Cu2Sb-type MnAlGe (P4/nmm, tetragonal), -1% equibiaxial strain in (110); DFT-r2SCAN; out-of-plane strain normal to (110): 0.441 %
Ir2 Nb3 Ti3 (Pmm2, orthorhombic); DFT-r2SCAN; enthalpy of formation: -0.6 eV per atom
Cr1 Hf2 N1 (R3̄m, rhombohedral); DFT-r2SCAN; minimum optical phonon frequency ω_min at the Γ point (imaginary modes negative): 92.55 1/cm
Ga3BP4 (P-4m2); DFT-PBEsol; elastic stiffness c13: 67.61 GPa; elastic stiffness c33: 174.1 GPa; elastic stiffness c44: 76.71 GPa; Poisson's ratio (Hill): 0.238; Vickers hardness (empirical model): 9.530 GPa; vL (polycrystal): 6.752 km/s
S1 Sb2 Sc3 (P3̄m1, trigonal); DFT-r2SCAN; electrical resistivity at 300 K: 41 micro-ohm cm
Ca1 P2 Zn2 (P3̄m1, trigonal); DFT-PBEsol (remark: without LO-TO splitting); highest optical phonon frequency at Γ: 298 1/cm
Al4 Rh1 Ti1 (Cmmm, orthorhombic); DFT-r2SCAN; mass per unit volume: 3.903 g cm⁻³; average nearest-neighbor distance: 2.606 Å; unit-cell parameter a: 5.533 Å; lattice parameter b: 9.054 Å; c-axis length: 4.394 Å; mean bond length between the Rh site and its 10 nearest neighbours: 2.642 Å
Cl6 Pt1 S2 (P1̄, triclinic), at 4 gigapascals; HSE06+D3(BJ) (remark: without LO-TO splitting); highest optical phonon frequency at Γ: 534 1/cm
Al2 As4 In3 Sb1 (R3m, rhombohedral); DFT-PBEsol; calculated band gap Eg: 0.0 eV
LiZnSO4F (C2/c); DFT-r2SCAN; minimum optical phonon frequency ω_min at the Γ point (imaginary modes negative): -104.1 1/cm
ScAuAg (I4mm), +1% uniaxial strain along [110]; PET-MAD-S 1.6 (machine-learned potential); average volume per atom: 19 Å³/atom
frankdicksonite (BaF₂), -1% equibiaxial strain in (001); DFT-PBEsol; E(ε) − E(0): 1.545 meV/atom; average in-plane stress (tensile positive): -0.999 GPa
Ba2 Hf1 O6 Ta1 (Fm3̄m, cubic); DFT-PBEsol; bulk modulus B0: 185 GPa
In5 Mg3 Ni4 (P4̄3m, cubic), using the Pt₄Mg₃In₅ cell parameters; DFT (LDA); density of states within about 0.4 eV of the Fermi energy: 0.564 states/eV per atom
Cs2PtH4 (I4/mmm); v2-sregTM; calculated smallest valence-to-conduction band gap at the same k-point: 2.597 eV
Sn1 V5 (Cmmm, orthorhombic); PET-OMat-S (machine-learned potential); enthalpy of formation: 0.0 eV per atom
Ru2Si (Fm-3m), at 12 GPa; MS1; density of states within about 0.2 eV of the Fermi energy: 1.018 states/eV per atom; Fermi-surface average of vF: 5.366 10⁵ m/s
Al2 B4 N3 P3 (C222, orthorhombic); DFT-r2SCAN; distance from phosphorus to the furthest atom in its first coordination sphere: 2.258 Å
O1 Ta1 (R3̄m, rhombohedral); DFT-r2SCAN; average volume per atom: 11 Å³/atom [measured: O1 Ta1 (Fm-3m): volume = 10.50 Å³/atom (diffraction)]
Ba3CaFeRuO9 (P3m1); PBEsol+SOC; density of states within about 0.4 eV of the Fermi energy: 0.390 states/eV per atom; largest local spin magnetic moment μ_spin: 2.103 μ_B; maximum absolute local orbital moment: 0.064 μ_B
Mg8 S1 Se1 Te6 (Pm, monoclinic), +2% axial strain in the [010] direction; HISS (remark: without LO-TO splitting); highest optical phonon frequency at Γ: 316 1/cm
Ti4TaAg3Al2 (P4mm); DFT-PBEsol; electrical resistivity at 300 K: 39 micro-ohm cm
BeTe (F-43m); DFT-HSE06; calculated band gap Eg: 2.7 eV [measured: band gap = 2.8 eV (indirect)]
SiSbH (R3m); rev-vdW-DF2 (remark: doubtful: two programs disagree under rev-vdW-DF2); reciprocal of the direction-averaged inverse hole effective mass: 0.832 m₀
Mn1 Ni7 (Fm3̄m, cubic); r²SCAN+rVV10; density of states within about 0.2 eV of the Fermi energy: 0.889 states/eV per atom; spin polarization around the Fermi energy: -69.06 %; largest local spin magnetic moment μ_spin: 3.555 μ_B
Ba2 Bi2 O7 (Imma, orthorhombic); DFT-PBEsol; minimum optical phonon frequency ω_min at the Γ point (imaginary modes negative): 41.99 1/cm
As4 Li6 Lu1 Y1 (C2/m, monoclinic), +3% equibiaxial strain in (100); DFT-HSE06; calculated band gap Eg: 0.7 eV
BaSrPtO3 (C2/m); DFT (LDA); calculated band gap Eg: 0.3 eV
Al5 Cu2 Rh3 (P4/mmm, tetragonal); DFT-PBEsol; elastic stiffness c33: 235.5 GPa; elastic stiffness c44: 117.4 GPa; Poisson's ratio (Hill): 0.283; vL (polycrystal): 6.371 km/s; aggregate shear-wave velocity VS: 3.507 km/s; θD from elastic constants: 494.3 K
O8 Pb1 Si2 Sn1 (C2/m, monoclinic); LAK; enthalpy of formation: -2.0 eV per atom
ordered ZnS₀.₂₅Se₀.₇₅ (Cm, monoclinic), -1.5% equibiaxial strain in (001); DFT-r2SCAN (remark: without LO-TO splitting); highest optical phonon frequency at Γ: 310 1/cm
Cu3 Ta1 (Fm3̄m, cubic); MACE-MPA-0 (machine-learned potential); enthalpy of formation: 0.1 eV per atom